Simulation summary

Cd<sub>2</sub>ZnSeSTe (No. 25), (1+1) SL by DFT-PBE -> harmonic mean of the directional hole effective masses 0.166 m₀
hafnium disulphide (HfS<sub>2</sub>), two-dimensional structure by GLLB-SC -> calculated E<sub>g</sub>^dir 3.265 eV
Al<sub>2</sub>AsP (No. 59), (2+2) SL by DFT-PBE -> density of states within about 0.4 eV of the Fermi energy 0.321 states/eV per atom
Bi<sub>2</sub>ScFeO<sub>6</sub> (No. 146), (1+1) SL by DFT (r2SCAN) -> magnetization M 0.5 μB per atom
Sb<sub>2</sub>Se<sub>2</sub>Te, two-dimensional structure by DFT (r2SCAN) (remark: doubtful) -> IP 5.1 eV
NaLiNb<sub>2</sub>O<sub>6</sub> (No. 146), (1+1) SL by GW (G0W0@PBE) -> calculated electronic band gap 4.7 eV
Pb<sub>2</sub>HfTiN<sub>4</sub> (No. 8), (1+1) SL by DFT (r2SCAN) -> ΔE<sub>f</sub> -0.8 eV atom⁻¹
BiSbSTe<sub>2</sub>, two-dimensional structure, 180°-twisted bilayer, Te-on-Te stacking by HSE06@PBE (remark: doubtful) -> E<sub>vac</sub> − E<sub>CBM</sub> 4.1 eV
InGaO<sub>2</sub>, two-dimensional structure, parallel bilayer, O-on-O stacking by optB88-vdW (remark: doubtful) -> IP 7.7 eV
platinum(IV) selenide (PtSe<sub>2</sub>), two-dimensional structure, 2L, θ = 180°, Se aligned over a deeper Se atom by DFT (LDA) -> bilayer E<sub>bind</sub> per unit area 0.268 J/m²
SnZnTe<sub>2</sub>, two-dimensional structure, 180°-twisted bilayer, Te-on-Te stacking by PBEsol+D3 (remark: doubtful) -> IP 5.7 eV
HfZrO4 (P-4m2) by HSEsol -> calculated electronic band gap 5.9 eV
ZrSeTe (No. 12) by PBE+D3(BJ) -> average bond length from Zr to its 6 closest atoms 2.787 Å
HfSTe, two-dimensional structure by SCAN (remark: doubtful: it includes the strain energy of another functional's geometry) -> ΔE<sub>f</sub> -1.3 eV atom⁻¹
Pb2GeSn (P3m1) by DFT (r2SCAN) -> a-axis lattice constant 4.607 Å, lattice constant c 7.647 Å, density 7.157 g/cc, mean distance to the closest neighbouring atom 2.755 Å, average bond length from Ge to its 4 closest atoms 2.766 Å
In2SeS, sheet by r2SCAN+D3(BJ) (remark: doubtful) -> E<sub>vac</sub> − E<sub>CBM</sub> 4.4 eV
B1 lithium bromide by revPBE+D3(BJ) -> calculated electronic band gap 5.4 eV [experiment: optical gap 7.2 eV (lowest absorption peak)]
MgGeAs2 (I-42d) by MACE-MPA-0 (machine-learned potential) -> ΔE<sub>f</sub> -0.3 eV atom⁻¹
Fe<sub>4</sub>MnPtPd<sub>2</sub> (No. 47), (1+1) SL by DFT-PBEsol -> spin polarization near the Fermi level -19.83 %, maximum spin magnetic moment on a single atom 2.905 μ_B
VTe2, sheet by DFT-PBE -> calculated electronic band gap 0.2 eV
PtS2, sheet, two layers, turned 180°, S over a deeper S by r2SCAN+D3(BJ)+SOC (remark: doubtful) -> IP 6.0 eV
RbAu<sub>3</sub>PBr (No. 156) by DFT-PBE -> CBM effective mass 0.14 m₀
InGaTe2, sheet, two layers, turned 180°, Te over a hollow by PBE+D3(BJ) -> bilayer E<sub>bind</sub> per unit area 0.312 J/m²
Co<sub>2</sub>Ir<sub>2</sub>NiCu<sub>3</sub> (No. 1), (2+2) SL by MACE-MPA-0 (machine-learned potential) -> isotropic shear modulus μ (Hill approximation) 78.78 GPa, modulus of elasticity (Hill average) 208.4 GPa, ν<sub>VRH</sub> 0.323, longitudinal sound velocity v<sub>l</sub> (polycrystalline) 4.889 km s⁻¹, v<sub>t</sub> (polycrystal) 2.500 km s⁻¹, elastic Debye temperature θ<sub>D</sub> 360.5 K
SnSSe, sheet, two layers, parallel, Se over Sn by PBEsol+D3 -> bilayer E<sub>bind</sub> per unit area 0.303 J/m²
W6ReMo (P2/m), 1 + 1 superlattice by PW91 -> density of states within about 0.4 eV of the Fermi energy 0.634 states/eV per atom
HfSnO<sub>4</sub> (No. 14) by SevenNet-l3i5+D3(BJ) (machine-learned potential) -> ΔE<sub>f</sub> -2.6 eV atom⁻¹
MnPtTe<sub>2</sub> (No. 51) by DFT-PBE -> calculated electronic band gap 0.0 eV
CdHgSSe (No. 160) by PET-OMAD-S (machine-learned potential) -> ΔE<sub>f</sub> -0.4 eV atom⁻¹
Li4Hf2TaV (Pmm2), 1 + 1 superlattice by DFT-PBE -> density of states within about 0.4 eV of the Fermi energy 0.783 states/eV per atom
cubic SrSnO3 (Pm-3m) by HSE06@PBE -> calculated electronic band gap 2.8 eV [experiment: SrSnO3 (Pnma): optical gap 4.1 eV (roughly, an indirect gap, at an unstated temperature)]
CsSnIBr<sub>2</sub> perovskite (No. 123) by PBE0@PBE -> calculated electronic band gap 1.5 eV [experiment: CsSnIBr2 (alloy, Pm-3m): band gap 1.62 eV (diffuse reflectance)]